LaCuO3 (space group Ama2, No. 40) / optB88-vdW / average volume per atom 14.2 A^3/atom; vs experiment: LaCuO3 (P4/mmm): volume 11.59 Å³/atom (diffraction)
Hf2NbSnS8 (space group P2/m, No. 10) / BEEF-vdW / average volume per atom 23.9 A^3/atom
thortveitite-type In2Ge2O7 / hybrid DFT (HSE06) / average volume per atom 13.0 A^3/atom; vs experiment: volume 12.54 Å³/atom (diffraction)
Cs2TlRhF6 (space group Fm-3m, No. 225) / DFT (r2SCAN) / average volume per atom 19.6 A^3/atom